formula, symmetry, experiment, method, result
gallium nitride (GaN), -, -, DFT-r2SCAN, lattice dilation term of the bandgap temperature coefficient at room temperature -0.10 meV/K; band gap shift due to zero-point lattice expansion -55 meV; thermal expansion contribution to the band gap renormalization at room temperature (including zero-point expansion) -68 meV
SnInAgS₄, "Imma, No. 74", -, DFT-r2SCAN, rate of change of band-gap energy with temperature at room temperature -0.53 meV/K; band gap ZPR -114 meV; band-gap renormalisation ΔEg at room temperature -220 meV; temperature-induced bandgap shift from 0 K to 300 K -106 meV; isotropic average of the electronic dielectric tensor 7.50
In3GaP4, P-43m, -, DFT-r2SCAN, lattice dilation term of the bandgap temperature coefficient at room temperature -0.08 meV/K; band gap shift due to zero-point lattice expansion -26 meV; thermal expansion contribution to the band gap renormalization at room temperature (including zero-point expansion) -35 meV
Cu₂SiSe₃, "Cc, No. 9", -, DFT-r2SCAN, fixed-lattice el-ph contribution to dE_g/dT at room temperature -0.13 meV/K; band gap ZPR at fixed lattice parameters -37 meV; constant-volume vibrational band-gap renormalisation at room temperature -58 meV
wurtz-stannite CdAg₂SiS₄, -, -, DFT-r2SCAN, lattice dilation term of the bandgap temperature coefficient at room temperature -0.11 meV/K; band gap shift due to zero-point lattice expansion -17 meV; thermal expansion contribution to the band gap renormalization at room temperature (including zero-point expansion) -38 meV
wurtzite-stannite copper cadmium germanium sulfide, "Pmn2₁, No. 31", -, DFT-r2SCAN, lattice dilation term of the bandgap temperature coefficient at room temperature -0.12 meV/K; band gap shift due to zero-point lattice expansion -28 meV; thermal expansion contribution to the band gap renormalization at room temperature (including zero-point expansion) -49 meV
YSO (Y₂SiO₅), "P2₁/c, No. 14", "Y2SiO5 (C2/c): electronic permittivity = 3.12 (middle principal value, infrared generalized ellipsometry)", DFT-r2SCAN, rate of change of band-gap energy with temperature at room temperature -1.00 meV/K; band gap ZPR -694 meV; band-gap renormalisation ΔEg at room temperature -849 meV; temperature-induced bandgap shift from 0 K to 300 K -155 meV; isotropic average of the electronic dielectric tensor 3.50
HgCu₂SiS₄, "Pmn2₁, No. 31", -, DFT-r2SCAN, fixed-lattice el-ph contribution to dE_g/dT at room temperature -0.12 meV/K; band gap ZPR at fixed lattice parameters -61 meV; constant-volume vibrational band-gap renormalisation at room temperature -79 meV